Computed values

MgPdSn in P-62m; r²SCAN; mean atomic volume 18.9 A^3/atom
Sr3Ga2Se6 in C2/c; r2SCAN+rVV10; mean atomic volume 27.6 A^3/atom
trigonal thallium bismuth tin oxide (Tl₂Bi₂SnO₆) in P3̄, trigonal; r2SCAN+rVV10; mean atomic volume 19.0 A^3/atom
tetragonal samarium thorium aluminum carbide (Sm₂ThAlC) in P4/mmm, tetragonal; r²SCAN; mean atomic volume 25.4 A^3/atom
Sb2O3 in P21/m; r2SCAN+rVV10; mean atomic volume 16.6 A^3/atom; vs experimental value: Sb2O3 (Fd-3m): volume = 17.34 Å³/atom (diffraction)
orthorhombic cesium palladium telluride (Cs₂Pd₃Te₄) in Fmmm, orthorhombic; r2SCAN+rVV10; mean atomic volume 32.8 A^3/atom
Ca4P2I in R-3m; r²SCAN; mean atomic volume 32.2 A^3/atom
rhombohedral ScZr₃Fe₈ intermetallic in R3m, rhombohedral; r²SCAN; mean atomic volume 14.8 A^3/atom
Y2CoGa8 in P4/mmm; r²SCAN; mean atomic volume 17.7 A^3/atom
monoclinic H1 K1 S1 in P2₁/m, monoclinic; rev-vdW-DF2; mean atomic volume 22.6 A^3/atom
cubic AgHg₄ intermetallic in Im3̄m, cubic; r²SCAN; mean atomic volume 27.4 A^3/atom
Sc2Te3 in R-3c, no spin; r2SCAN+rVV10; mean atomic volume 30.1 A^3/atom; vs experimental value: Sc2Te3 (Fddd): volume = 29.41 Å³/atom (298 K, diffraction)
ThAuSi in I41md; r²SCAN; mean atomic volume 22.3 A^3/atom; vs experimental value: ThAuSi (P-6m2): volume = 21.81 Å³/atom (diffraction)
C16 Zr₂Ni in I4/mcm, tetragonal; r²SCAN; mean atomic volume 18.3 A^3/atom; vs experimental value: volume = 18.47 Å³/atom (diffraction)
rhombohedral Al1 C2 Cs1 O6 in R3̄, rhombohedral; HSE06; mean atomic volume 13.2 A^3/atom
cubic Cu6 Se8 Si1 W1 in F4̄3m, cubic; r²SCAN; mean atomic volume 21.3 A^3/atom